Task: estimate the PBEsol+D3 result for the (0001) surface of beta-Si3N4 [P63/m] (5.8 Å film).
Answer: electron affinity 3.9 eV
When Si3N4 (amorphous) is measured, the electron affinity is 2.1 eV.

Task: estimate the PBE+D2 result for a freestanding sheet of hexagonal InTe (indium monotelluride) [P6_3/mmc, no. 194] (2L).
Answer: electron affinity 4.1 eV

Q: What does PBE0@PBE give for a sheet of PtO2 [P63mc] (3 layers) (remark: doubtful)?
A: The electron affinity is 4.8 eV.

Task: estimate the DFT (PBE) result for rhombohedral YbTlSSe(11-20) [R3m, no. 160] (film thickness 8.4 Å) (remark: 4f levels left out).
Answer: electron affinity 4.1 eV

Q: What does HSE06@PBE give for a sheet of α-GeSe [Pnma] (4 layers)?
A: The electron affinity is 3.5 eV.
In experiments on GeSe (Pnma), the electron affinity is 4.27 eV (ionisation energy less the band gap).

Task: estimate the PBE+D3 result for orthorhombic InAlN2(010) [Pna2_1, no. 33] (film thickness 13.3 Å).
Answer: electron affinity 4.2 eV

Task: estimate the HSEsol result for a freestanding sheet of YInSSe2 (remark: doubtful).
Answer: electron affinity 5.2 eV

Task: estimate the PBE+D3 result for the (11-20) surface plane of rhombohedral AlH3 (aluminum hydride) [R-3c, no. 167] (film thickness 11.2 Å).
Answer: electron affinity 4.9 eV

Task: estimate the DFT (PBE) result for orthorhombic TaTiO4(010) [Cmmm, no. 65] (film thickness 3.4 Å).
Answer: electron affinity 5.3 eV

Task: estimate the DFT (r2SCAN) result for the (010) surface of InGaAl2N4 [Cm] (6.5 Å film).
Answer: electron affinity 3.7 eV

Q: What does DFT (PBE) give for beta-NaFeO2-type magnesium silicon nitride(010) (film thickness 6.5 Å)?
A: The electron affinity is 2.8 eV.

Q: What does PBE+U give for rutile titanium dioxide(001) (film thickness 5.9 Å)?
A: The electron affinity is 3.8 eV.
Experimentally, TiO2 (rutile, P42/mnm) has an electron affinity of 3.9 eV (approximate).